First-principles data

GGA-PBEsol predicts that Mg<sub>2</sub>CdZnTe<sub>4</sub> (P3m1) has an average electron effective mass of 0.12 m₀.

revPBE gives GaAlN2 (P3m1) (P3m1 order with 50% unlike pairs) a relative energy taking the P3m1 atomic ordering with 33% unlike-species pairs as zero of 0.108 meV per atom.

GGA-PBEsol gives Gd<sub>2</sub>CuO<sub>4</sub> (I4/mmm) (-0.5% uniaxial strain along [110]) a net spin moment of 2.00 μB/atom.

PET-OMat-S+D3(BJ) (machine-learned potential) gives hexagonal La<sub>2</sub>O<sub>3</sub> (P-3m1) a V/N of 16.2 A^3/atom. When La2O3 (Ia-3) is measured, the volume is 18.62 Å³/atom (diffraction).

WC predicts that LiLaSnP<sub>2</sub> (Pmmm) has an average DOS within approximately ±0.2 eV of the Fermi level of 0.300 states/eV per atom.

GGA-PBEsol gives a two-dimensional structure of BAs an EA of 4.22 eV.

GGA-PBEsol predicts that Fe<sub>3</sub>TeO<sub>6</sub> (R3) has a net spin moment of 0.41 μB/atom.

PBEsol+D3(BJ) predicts that CuPt-type InAlP<sub>2</sub> (-4.5% biaxial strain in the (0001) plane) has a strain-induced change in total energy of 49.95 meV per atom and an average in-plane normal stress (+ tensile, − compressive) of -8.230 GPa.

GGA-PBE predicts that GeZr2O6 (C2) (remark: doubtful) has a directionally averaged hole effective mass (harmonic mean) of 3.593 m₀.

r²SCAN predicts that L12 PtNi3 (Pm-3m) has an average DOS within approximately ±0.2 eV of the Fermi level of 1.242 states/eV per atom, a spin polarization ratio near the Fermi energy of -75.34 % and a maximum spin magnetic moment on a single atom of 0.854 μB.

GW (G0W0 from PBE) gives cubic LaAlO3 (Pm-3m) (-2% uniaxial strain along [110]) a calculated E<sub>g</sub> of 4.57 eV. Experimentally, unstrained LaAlO3 (perovskite) has a band gap of 5.6 eV (d-state bandgap).

r²SCAN gives GaB4N5 (R3m) a calculated density of 4.389 g/cm³, a mean distance to the closest neighbouring atom of 1.569 Å, a cell length a of 2.684 Å, a unit-cell edge length c of 33.28 Å and an average of the 4 shortest interatomic distances from the Ga site of 1.837 Å.

GGA-PBEsol gives SrCaRu<sub>2</sub>O<sub>6</sub> (Amm2) (-2% uniaxial strain along [010]) a cell length a of 7.327 Å, a unit-cell edge length b of 3.117 Å, a unit-cell edge length c of 9.886 Å, a calculated density of 6.264 g/cm³, a mean distance to the closest neighbouring atom of 2.062 Å and a minimum first-shell coordination distance d<sub>min</sub> of O of 1.936 Å.

GGA-PBEsol gives monoclinic NaOH (+2% biaxial strain in the (001) plane, other dimensions held) a strain-induced change in total energy of 2.176 meV per atom and an average in-plane normal stress (+ tensile, − compressive) of 1.987 GPa.

revPBE predicts that CdHg<sub>2</sub>Te<sub>3</sub> (C2) (+1.5% uniaxial strain along [100]) has a calculated E<sub>g</sub> of 0.82 eV.

LAK predicts that NaBiO<sub>3</sub> (R-3c) (remark: doubtful: it includes the strain energy of another functional's geometry) has an E<sub>f</sub> of -1.27 eV/atom.

PET-OMAD-S (machine-learned potential) predicts that CuAlAsBr (I212121) (-0.8% biaxial strain in the (001) plane) has a strain-induced change in total energy of 0.483 meV per atom and an average in-plane normal stress (+ tensile, − compressive) of -0.416 GPa.

GGA-PBE predicts that In<sub>6</sub>Ga<sub>2</sub>Te<sub>7</sub>S (Amm2) (at 1 GPa) has a V/N of 30.3 A^3/atom.

PET-OMat-S (machine-learned potential) predicts that CdZrNSb (P3m1) has a V/N of 24.9 A^3/atom.

LDA predicts that PbSnO<sub>3</sub> (Amm2) has a V/N of 13.7 A^3/atom. Experimentally, PbSnO3 (Fd-3m) has a volume of 15.39 Å³/atom (diffraction).

GGA-PBEsol gives In<sub>3</sub>PAsSb (Cm) (+3% uniaxial strain along [100]) a strain-induced change in total energy of 6.226 meV per atom and a uniaxial stress (tension positive) of 2.463 GPa.

GGA-PBEsol predicts that Ca<sub>2</sub>TiGeN<sub>4</sub> (I-4) (-2% uniaxial strain along [100]) has a strain-induced change in total energy of 2.154 meV per atom and a uniaxial stress (tension positive) of -2.694 GPa.

GGA-PBEsol gives wurtzite CdS (P6<sub>3</sub>mc) an elastic constant C<sub>33</sub> of 95.26 GPa, an elastic constant C<sub>44</sub> of 14.92 GPa, a Poisson's ratio ν<sub>H</sub> in the Hill approximation of 0.374, a longitudinal wave speed c<sub>L</sub> in a polycrystal of 4.200 km/s, a polycrystalline shear wave velocity of 1.886 km/s and a θ<sub>D</sub> from elastic constants of 217.1 K. In the lab, CdS (P63mc) shows a C33 of 95.2 GPa (greenockite, single crystal), a C44 of 14.7 GPa (hexagonal, single crystal, 293 K, ultrasonic), a Poisson's ratio of 0.364 (isotropic average of measured elastic constants), a longitudinal speed of sound of 4500 m/s (hexagonal, point group 6mm, single crystal, extensional mode), a transverse speed of sound of 1.79 km/s and a Debye temperature of 220 K (wurtzite).

GGA-PBEsol gives SrNi<sub>2</sub>As<sub>2</sub> (P4/nmm) a calculated E<sub>g</sub> of 0.00 eV. In experiments on SrNi2As2 (I4/mmm), the band gap is 0 eV (a metal, no gap).

GGA-PBE predicts that TiTaSi<sub>4</sub> (F222) (-4.5% biaxial strain in the (001) plane) has a distance from Ta to its farthest first-shell neighbor of 2.693 Å and an out-of-plane strain normal to (001) of 1.984 %.

GGA-PBEsol gives PbSn<sub>4</sub>Se<sub>5</sub> (I4/mmm) (+2.25% uniaxial strain along [100], other dimensions held) (remark: doubtful: the k-mesh, or the interpolation on it, may be too coarse) a mean distance to the closest neighbouring atom of 2.968 Å and a minimum first-shell coordination distance d<sub>min</sub> of Se of 2.948 Å.

LDA predicts that Hg<sub>6</sub>PBi (P-6m2) (remark: doubtful: it relaxed to a cell whose proportions differ from the given one's by over 8%) has an E<sub>f</sub> of 0.25 eV/atom.

GGA-PBEsol predicts that Hf<sub>6</sub>CoNi<sub>3</sub>Si<sub>6</sub> (Cm) (+1.5% biaxial strain in the (001) plane, other dimensions held) has a mean distance to the closest neighbouring atom of 2.452 Å, a minimum first-shell coordination distance d<sub>min</sub> of Si of 2.267 Å and a distance from Si to its farthest first-shell neighbor of 2.971 Å.

GGA-PBE predicts that MoW<sub>2</sub>S<sub>9</sub> (Cmmm) (at 1 GPa) has an average DOS within approximately ±0.4 eV of the Fermi level of 0.639 states/eV per atom.

MACE-MPA-0+D3(BJ) (machine-learned potential) gives Ca<sub>2</sub>SiO<sub>4</sub> (P2<sub>1</sub>/c) (-1.5% uniaxial strain along [100]) a V/N of 13.5 A^3/atom. In experiments on unstrained Ca2SiO4 (P21/c), the volume is 12.36 Å³/atom (diffraction).

GGA-PBEsol predicts that CuAu-ordered Ga<sub>2</sub>AsSb has a bulk elastic modulus of 59 GPa.

EAM (force field) gives FeCoPdCu (Pmmm) (-1.5% biaxial strain in the (001) plane) (remark: doubtful: it relaxed to a cell whose proportions differ from the given one's by over 8%) a strain-induced change in total energy of 2.150 meV per atom and an average in-plane normal stress (+ tensile, − compressive) of -1.932 GPa.